First-principles data

1. (001) tetragonal Pt4Cu5 surface (I4/mmm, #139), 5.7 Å film: GAM density of states within about 0.2 eV of the Fermi level 0.855 states/eV per atom
2. rhombohedral Ru2Pt3 (R-3m, #166): HSEsol calculated band gap 0.0 eV
3. triclinic AgMnInTe3 (P1, #1), neutral tellurium self-interstitial, 36-atom cell: r2SCAN meta-GGA net spin moment of the cell 0.000 μB, largest spin moment on one atom 4.485 μB
4. rhombohedral BaPd2Bi3 (R-3m, #166), neutral carbon in an interstitial position, 24-atom cell, from the pure elements: HSE06 hybrid DFT (remark: doubtful: it includes the strain energy of another functional's geometry) defect formation energy 5.5 eV
5. Mg2HgZn2Se5 (I-4m2), I substituting for Se (next to 4 Mg), 1 in 25: N12 calculated widest gap near the Fermi level 0.870 eV, calculated gap between filled and empty levels 0.000 eV
6. (110) cubic ScRu2Bi surface (Fm-3m, #225), 4.5 Å film: DFT-LDA work function 3.5 eV
7. (10-10) trigonal Mg2HfPt3 surface (P-3m1, #164), 7.9 Å film: HSE06 hybrid DFT work function 3.8 eV
8. trigonal Zr6AuSn2 (P31m, #157), neutral tin-on-zirconium antisite (4-fold site), 27-atom cell: r2SCAN meta-GGA mean outward shift of the defect site's first shell of neighbours 0.070 Å, largest shift of a host atom 0.112 Å
9. orthorhombic BaSrMgHgN (Pmmm, #47): BEEF-vdW energy of formation -0.4 eV/atom
10. monoclinic CaZnTeO5 (C2/c, #15), neutral zinc vacancy defect, 32-atom cell: HSE06 hybrid DFT calculated widest gap near the Fermi level 2.459 eV, calculated gap between filled and empty levels 0.000 eV, net spin moment of the cell 2 μB, largest spin moment on one atom 0.419 μB
11. cubic Pt3Al (Pm-3m, #221), gallium dopant on a platinum site, 1 in 24: r2SCAN+rVV10 density of states within about 0.4 eV of the Fermi level 0.449 states/eV per atom
12. cubic W3Ni2N (P4132, #213): HSE06 hybrid DFT density of states within about 0.4 eV of the Fermi level 0.398 states/eV per atom
13. tetragonal Sr2PtNi3Sb4 (P-4m2, #115), neutral antimony vacancy defect (site 2 of 3), 30-atom cell: r2SCAN meta-GGA density of states within about 0.4 eV of the Fermi level 0.568 states/eV per atom
14. Ti2MoAl3, film with its surfaces parallel to the (100) planes, about 8 Å thick (on the ordered crystal's own axes): DFT-LDA density of states within about 0.2 eV of the Fermi level 0.608 states/eV per atom
15. LuScTl2Se4 (P2/m): GGA-PBEsol calculated band gap 0.5 eV
16. monoclinic Ru4Co5Ir3 (C2, #5): TM (remark: doubtful: it includes the strain energy of another functional's geometry) energy of formation 0.1 eV/atom
17. (110) tetragonal Ti2Nb2CN3 surface (P4mm, #99), 8.7 Å film: PET-OMat-S (machine-learned potential) surface energy 1.0 J/m2
18. orthorhombic NiTi (Pnma, #62): DFT-LDA (remark: doubtful: it includes the strain energy of another functional's geometry) energy of formation -0.4 eV/atom; vs observed: NiTi (CsCl type, Pm-3m): formation enthalpy = -15.9 kcal/mol (298 K)
19. CaS2O6, sheet: HISS calculated widest gap near the Fermi level 8.226 eV, calculated gap between filled and empty levels 8.226 eV
20. Cu3In (I4/mmm), (100) surface, 5.7 Å film: HSE06 hybrid DFT (remark: doubtful) density of states within about 0.2 eV of the Fermi level 0.278 states/eV per atom
21. trigonal Zr3S4Te2 (P3m1, #156), neutral zirconium vacancy defect (site 3 of 3), 36-atom cell, from the pure elements: DFT-LDA (remark: doubtful: it includes the strain energy of another functional's geometry) defect formation energy 5.2 eV
22. monoclinic Ba6SSe3Te2 (C2/m, #12): r2SCAN50 calculated widest gap near the Fermi level 4.761 eV, calculated gap between filled and empty levels 4.761 eV
23. AlB2-type MnB2 (P6/mmm): AM05 density of states within about 0.4 eV of the Fermi level 0.273 states/eV per atom, largest spin moment on one atom 2.377 μB; vs observed: ordered moment = 2.6 μB (powder, for Mn, neutron diffraction)
24. (11-20) rhombohedral Co4ZnGa3 surface (R-3m, #166), 8.0 Å film: HISS (remark: doubtful: the cells may be in different spin or electronic states, so their differences needn't come from the stated change) work function 4.7 eV
25. Zr2VS4Te2 (Cm), neutral H interstitial, 27-atom cell: PBEsol+DMFT largest lasting moment of a d shell in the paramagnet 1.779 μB, largest instantaneous moment of a d shell 2.339 μB
26. trigonal Ba3ScTi2O9 (P-3m1, #164): SevenNet-0 (machine-learned potential) energy of formation -3.1 eV/atom
27. monoclinic Hf4W2Al5Sn (P2/m, #10), far pair: r2SCAN meta-GGA density of states within about 0.4 eV of the Fermi level 0.543 states/eV per atom, interaction energy of the pair (negative for attraction) 0.133 eV
28. tetragonal Ba2CuGa3Ge4 (P-4m2, #115), neutral hydrogen in an interstitial position, 30-atom cell, from the pure elements: r2SCAN+SOC (remark: doubtful: it includes the strain energy of another functional's geometry) defect formation energy 0.2 eV
29. (11-20) rhombohedral Pt2AuCu surface (R-3m, #166), 12.4 Å film: HSE06 hybrid DFT (remark: doubtful: it includes the strain energy of another functional's geometry) surface energy 1.7 J/m2
30. D022 MoNi3: MACE-MPA-0 (machine-learned potential) bulk modulus 254 GPa
31. orthorhombic LaNi2Al5 (Immm, #71), copper dopant on a nickel site, 1 in 8: GGA-PBEsol density of states within about 0.4 eV of the Fermi level 0.350 states/eV per atom
32. tetragonal Ba2SrMnS5O (I4mm, #107): HSE06 hybrid DFT largest spin moment on one atom 2.948 μB